According to PET-OMAD-S+D3(BJ) (machine-learned potential), GaTlF6 [R-3, rhombohedral] (+1.5% isotropic strain within the (0001) plane) has a volume per atom of 13.4 Å^3/atom. At the PBEsol level, BeHg4Se5 [I-4] (-1.6% biaxial strain in the (100) plane) shows a volume per atom of 25.6 Å^3/atom. At the r2SCAN level, Nb3TaN4 [P21/m, monoclinic] (under 3 GPa) shows a volume per atom of 10.7 Å^3/atom. At the PBEsol level, AlFe4VSi2 [R3m, rhombohedral] (R3m-ordered, unlike-pair fraction 50%) shows a volume per atom of 10.7 Å^3/atom. At the MACE-MPA-0 (machine-learned potential) level, GaFePdHf [F-43m, cubic] (remark: not the ground state) shows a volume per atom of 15.1 Å^3/atom. At the r2SCAN+D3(BJ) level, Pt2NbS4Se2 [C2/m, monoclinic] (under 6 GPa) shows a volume per atom of 18.2 Å^3/atom. According to r2SCAN, ZnCd2S3 [I4/mmm, tetragonal] has a volume per atom of 19.1 Å^3/atom. At the HSE06 level, Ga4AgCuPt2 [Pm, monoclinic] shows a volume per atom of 16.1 Å^3/atom. According to HSE06, Al4GaAs5 [I-4m2, tetragonal] (ε_[110] = -1%, uniaxial) has a volume per atom of 22.8 Å^3/atom. According to optB88-vdW, SnCuAg2 [Fm-3m, cubic] (under 4 GPa) has a volume per atom of 17.3 Å^3/atom. When CO2 (Pa-3) at ambient pressure is measured, the volume is 14.82 Å³/atom (150 K, diffraction). According to vdW-DF3-opt2, CO2 [Pbcn] (at 2 GPa) has a volume per atom of 12.3 Å^3/atom. According to r2SCAN+D3(BJ), AsCl3 [R-3] has a volume per atom of 29.9 Å^3/atom. According to MACE-MPA-0 (machine-learned potential), VMgF5 [C2/c, monoclinic] has a volume per atom of 12.6 Å^3/atom. At the PBEsol level, SnTi3N [Cmcm, orthorhombic] shows a volume per atom of 14.6 Å^3/atom. According to r2SCAN, Ge6SSe3Te2 [P3m1, trigonal] has a volume per atom of 24.6 Å^3/atom. At the EAM (force field) level, W2Ta5 [C2/m, monoclinic] shows a volume per atom of 17.3 Å^3/atom. At the r2SCAN level, Cu4Pt3 [R3m, rhombohedral] shows a volume per atom of 13.4 Å^3/atom. At the vdW-DF2 level, HfAl2BaO6 [R-3, rhombohedral] shows a volume per atom of 15.4 Å^3/atom. As measured, TlBiS2 (R-3m) has a volume of 26.59 Å³/atom (295 K, diffraction). According to TM, TlBiS2 [R3m] has a volume per atom of 26.7 Å^3/atom. According to PET-OMat-S (machine-learned potential), Cr3Fe2Co2 [Cm] has a volume per atom of 11.3 Å^3/atom. Experimentally, unstrained Sn5Ba3 (Cmcm) has a volume of 34.51 Å³/atom (diffraction). At the SG4 level, Sn5Ba3 [Cmcm, orthorhombic] (+2% isotropic strain within the (001) plane) shows a volume per atom of 34.4 Å^3/atom. At the optB88-vdW level, Ga2Ti6N [Fm-3m, cubic] shows a volume per atom of 15.0 Å^3/atom. At the MACE-MPA-0 (machine-learned potential) level, Ir3Ag3Co2 [Amm2, orthorhombic] shows a volume per atom of 14.9 Å^3/atom. According to PBEsol, Mg3As2O8 [Cmce, orthorhombic] has a volume per atom of 10.8 Å^3/atom.